Task: estimate the DFT-PBE result for manganese titanate-II (at 2.5 GPa).
Answer: largest spin moment on one atom 4.682 μB
Measurements on MnTiO3 (R3c) at ambient pressure find an ordered moment of 3.9 μB (for Mn, at 2 K, by neutron diffraction).

Task: estimate the HSE03 result for VCuBr2F [P2/m].
Answer: largest spin moment on one atom 2.676 μB

Q: What does DFT-PBE give for ScFeCo2 [R-3m]?
A: The largest spin moment on one atom is 2.530 μB.

Q: What does DFT-PBE give for La2FeAlO6 [R-3]?
A: The largest spin moment on one atom is 3.979 μB.

Q: What does PBE0 give for AgCrTe2 [R3m]?
A: The largest spin moment on one atom is 3.305 μB.

Task: estimate the PBE+U result for Na2Mn3PdO6 [P-1].
Answer: largest spin moment on one atom 3.670 μB

Q: What does DFT (r2SCAN) give for LaCeCu2Sn2 [P-6m2]?
A: The largest spin moment on one atom is 0.842 μB.

Task: estimate the DFT-PBEsol result for MnNi2Si [Fm-3m].
Answer: largest spin moment on one atom 3.215 μB

Q: What does HSEsol give for Cs2LiFeF6 [P-3m1]?
A: The largest spin moment on one atom is 4.313 μB.

Task: estimate the DFT-PBEsol result for Lu2MnGeTe5 [P3m1] (in the unit cell of Sc2MnGeTe5).
Answer: largest spin moment on one atom 4.444 μB

Task: estimate the DFT (LDA) result for TiVO4 [Pmn21] (+2.25% [001]/[100] shear strain).
Answer: largest spin moment on one atom 0.813 μB

Task: estimate the DFT-PBEsol result for K2NiO2 [I4/mmm].
Answer: largest spin moment on one atom 1.199 μB